InS (indium monosulfide) in P6_3/mmc, starting prototype: NiAs
functional: DFT-PBE
remark: doubtful: it includes the strain energy of another functional's geometry
ΔEf: -0.36 eV atom⁻¹
measured: InS (Pnnm): formation enthalpy -133.9 kJ/mol (298 K)

WO3 in P4/nmm
functional: DFT (r2SCAN)
average volume per atom: 13.9 Å³/atom
measured: volume 13.83 Å³/atom (diffraction)

fluorite TiO2 in Fm-3m
functional: DFT-PBE
Poisson's ratio νH in the Hill approximation: 0.385
measured: TiO2 (rutile, P42/mnm): Poisson's ratio 0.28

HfNbO4 in P-4m2
functional: DFT (LDA)
density of states within about 0.2 eV of the Fermi energy: 0.656 states/eV per atom

Ta3NbN4 in C2, strained +2.25% in shear between [010] and [100]
functional: DFT (r2SCAN)
directional harmonic mean hole mass ⟨1/mh*⟩⁻¹: 0.185 mₑ
strain-induced change in total energy: 4.098 meV per atom
stress in shear: 5.386 GPa

In5Sb4As in R3m, +1.5% uniaxial strain along [0001]
functional: DFT-PBEsol
⟨ε⊥⟩: -0.348 %

AlInPAs in R3m, (11-20) in-plane biaxial strain of +0.8%
functional: DFT-PBE
a-axis lattice constant: 4.155 Å
lattice parameter c: 20.36 Å
ρ: 4.079 g/cm^3
mean distance to the closest neighbouring atom: 2.461 Å
shortest In–neighbor distance in the first coordination shell: 2.561 Å
distance from In to its farthest first-shell neighbor: 2.686 Å

HfTa4W2C7 in R3m, -0.75% biaxial strain in the (0001) plane
functional: PET-OMat-S (machine-learned potential)
strain-induced change in total energy: 2.160 meV per atom
average in-plane stress (tensile positive): -4.124 GPa